Computed values

- WCoAs [P4/nmm]: LDA net magnetic moment μ 0.05 μ_B/atom
- ordered Cd0.5Hg0.5Te [P3m1]: vdW-DF-cx enthalpy of formation -0.18 eV/atom
- Mg2SnSiAs4 [I-4], -2% biaxial strain in the (110) plane: PBEsol energy difference ΔE with respect to the unstrained lattice 5.905 meV atom⁻¹, ⟨σ∥⟩ (tension positive) -1.778 GPa
- Li8SiGeO8 [Amm2], +1% uniaxial strain along [010]: rigid-ion Morse (force field) mean atomic volume 9.6 A^3/atom
- LaCu3Pt2 [P6/mmm], ε_[1-100] = -0.8%, uniaxial: PBEsol density of states within about 0.2 eV of the Fermi energy 0.271 states/eV per atom, energy difference ΔE with respect to the unstrained lattice 0.521 meV atom⁻¹, stress along the uniaxial loading direction (positive for tension) -1.208 GPa
- 2H-WSe2 [P63/mmc]: LDA shear modulus (VRH average) 48.50 GPa, Young's modulus (Voigt–Reuss–Hill average) 116.0 GPa, elastic tensor component C11 208.8 GPa, elastic tensor component C12 41.03 GPa, elastic tensor component C13 16.81 GPa; vs measured: WSe2 (P63/mmc): Young's modulus 258.6 GPa (monolayer)
- Mg6SeSTe4 [P3]: r2SCAN enthalpy of formation -1.20 eV/atom
- ordered MoS1.25Se0.75 [P3m1]: rev-vdW-DF2 mean atomic volume 18.8 A^3/atom
- LiCuZrS3 [Cmcm]: LDA (remark: doubtful: it includes the strain energy of another functional's geometry) enthalpy of formation -1.31 eV/atom
- AuMn2FeO4 [Pmmm]: PBEsol calculated E_gap 0.00 eV
- ScAlBN3 [P3m1]: GW (G0W0@PBE) calculated smallest valence-to-conduction band gap at the same k-point 4.012 eV
- GaSBr [Pmmn], ε_[010] = -3.6%, uniaxial: SevenNet-0+D3(BJ) (machine-learned potential) energy difference ΔE with respect to the unstrained lattice 4.791 meV atom⁻¹, stress along the uniaxial loading direction (positive for tension) -1.791 GPa
- wurtzite copper(I) chloride: PBEsol length of lattice vector a 3.719 Å, unit-cell parameter c 6.195 Å, density ρ 4.431 g cm⁻³, ⟨dNN⟩ 2.274 Å, shortest Cl–neighbor distance in the first coordination shell 2.274 Å, largest Cl–ligand distance in the first coordination shell 2.299 Å; vs measured: a = 3.91, c = 6.42 Å (high-temperature form, above 412 C); CuCl (sphalerite, F-43m): density 4.139 g/cm³ (298 K, X-ray density)
- ordered Mg0.5Zn0.5SiO3 [R3]: HSE06@PBE calculated E_gap 6.63 eV
- TaRu3 [Pm-3m], +1.5% uniaxial strain along [110]: PBEsol (remark: without LO-TO splitting) highest-frequency Γ mode without LO–TO splitting 209 cm⁻¹
- Ag5InSnSb [Pmm2]: LDA mean atomic volume 18.9 A^3/atom
- ordered W0.5Mo0.5Te2 [P-6m2], under an applied pressure of 2 GPa: LDA mean atomic volume 22.9 A^3/atom
- Ge2InSbTe5 [P-3m1], P-3m1 ordering, 0% unlike pairs: SevenNet-0 (machine-learned potential) (remark: doubtful: it includes the strain energy of another functional's geometry) enthalpy of formation -0.17 eV/atom
- LiGaO2 (lithium gallate) [Pna21]: PBEsol energy difference ΔE with respect to the R-3m phase 18.62 meV atom⁻¹
- Ba3Fe2O5Se [P4/mmm]: r2SCAN+rVV10 calculated E_gap 0.00 eV
- BaCr2O5 [C2/m]: PBE+U mean atomic volume 12.8 A^3/atom
- PtAgCu4 [Pm]: TPSS density of states within about 0.2 eV of the Fermi energy 0.291 states/eV per atom
- CLYC (CLYC), ε_[110] = +1%, uniaxial: r2SCAN mean atomic volume 29.0 A^3/atom; vs measured: unstrained Cs2LiYCl6 (Fm-3m): volume 28.82 Å³/atom (diffraction)
- MgRuO3 [R-3]: PBE enthalpy of formation -1.62 eV/atom
- Y3GaN4 [P3m1], under an applied pressure of 16 GPa: PBE volume strain εV -12.72 %
- Ba2SbI [P4/mmm], +2.4% (001) biaxial strain: revPBE+D3(BJ) (remark: without LO-TO splitting) highest-frequency Γ mode without LO–TO splitting 119 cm⁻¹
- Zn3SSe2 [Imm2]: GLLB-SC calculated E_gap 2.42 eV
- NiO (nickel(II) oxide) [P42/mnm], lattice fixed to that of ZnO: PBE density of states within about 0.2 eV of the Fermi energy 0.870 states/eV per atom, near-EF spin polarization -80.84 %, highest spin magnetic moment among all atomic sites 1.520 μ_B; vs measured: unstrained NiO (Fm-3m): ordered moment 2 μB (for Ni, bulk)
- Mg3Sb2 (magnesium antimonide) [P-3m1], -2% (10-10) biaxial strain: PW91 mean atomic volume 26.3 A^3/atom; vs measured: unstrained Mg3Sb2 (P-3m1): volume 26.18 Å³/atom (diffraction)
- FeNi3B4 [Pm]: PBEsol enthalpy of formation -0.36 eV/atom
- ZnSiN2 (zinc silicon nitride) [P3m1], +1.5% (0001) biaxial strain: MACE-MPA-0 (machine-learned potential) (remark: without LO-TO splitting) highest-frequency Γ mode without LO–TO splitting 946 cm⁻¹
- HfWO5 [C2]: HSE06 calculated E_gap 3.73 eV